Simulation summary

With DFT (PBE), we obtain for RuCuAl (F4̄3m, No. 216) a density of 6.541 g/cm³, a mean distance to the nearest neighbour of 2.509 Å, a lattice constant a of 5.795 Å and a mean distance from the Ru site to its 8 nearest neighbours of 2.509 Å.
With vdW-DF-cx, we obtain for C15 CaNi₂ a formation energy of -0.14 eV/atom.
Calculations on CuGeSb2S5 (P3m1) (+0.5% biaxial strain in the (0001) plane) with rev-vdW-DF2 yield a volume of 20.8 Å³/atom.
With SevenNet-0 (machine-learned potential), we obtain for Li₂O (Pn3̄m, No. 224) (remark: doubtful: the cell is unstable against strain in DFT) an elastic constant C11 of 53.24 GPa, an elastic constant C12 of 57.22 GPa and an elastic constant C44 of 23.14 GPa.
With GLLB-SC, we obtain for GeSi₅C₆ (P3m1, No. 156) (lattice fixed to that of SnSi₅C₆) an electron effective mass of 0.50 m_e.
Calculations on InBaF₃ (Pm3̄m, No. 221) with SevenNet-0 (machine-learned potential) yield an elastic constant C11 of 52.27 GPa, an elastic constant C12 of 25.00 GPa and an elastic constant C44 of -2.70 GPa.
With DFT (PBE), we obtain for wurtzite CdSe (P6₃mc, No. 186) (+0.8% biaxial strain parallel to (112̄0)) an energy relative to the unstrained cell of 0.787 meV/atom and a mean in-plane stress, positive in tension of 0.527 GPa.
Calculations on Sr₂SnS₄ (Ama2, No. 40) (+2.4% biaxial strain parallel to (010)) with MACE-MPA-0 (machine-learned potential) yield a volume of 28.4 Å³/atom. Experiment gives unstrained Sr2SnS4 (Ama2) a volume of 26.61 Å³/atom (diffraction).
Calculations on SnSiGe₂O₈ (C2/m, No. 12) (33% unlike-species pairs, C2/m ordering) with DFT (PBE) yield a formation energy of -1.76 eV/atom.
With MACE-MPA-0 (machine-learned potential), we obtain for WC (Fm-3m) (-1.5% biaxial strain in the (110) plane, other dimensions held) (remark: without LO-TO splitting) a highest zone-center phonon of 198 cm-1.
With PBE0, we obtain for YScAlN₃ (Amm2, No. 38) (P = 8 GPa) a calculated band gap of 2.17 eV.
Calculations on LiBaAs (P6̄m2, No. 187) (under biaxial strain of +2.4% in the (0001) plane, other dimensions fixed) with RPBE yield a lowest optical phonon at the zone centre (negative if imaginary) of 62.66 cm⁻¹.
Calculations on ScAl₃O₆ (P3̄m1, No. 164) (-3% biaxial strain parallel to (0001)) with hybrid DFT (HSE06) yield a calculated smallest direct gap of 6.464 eV.
Calculations on PbSnSTe (P4/mmm, No. 123) with revTPSS yield a shear modulus (Hill average) of 26.55 GPa, a Young's modulus (Hill average) of 67.25 GPa, an elastic constant C11 of 83.16 GPa, an elastic constant C12 of 52.92 GPa, an elastic constant C13 of 6.59 GPa and an elastic constant C33 of 133.5 GPa.
With DFT (PBEsol), we obtain for Mg₃Cd₃SeTe₅ (P3m1, No. 156) a formation energy of -0.63 eV/atom.
Calculations on CoPt₂Si₆ (Immm, No. 71) with LAK yield a density of states at the Fermi level of 0.139 states/eV per atom.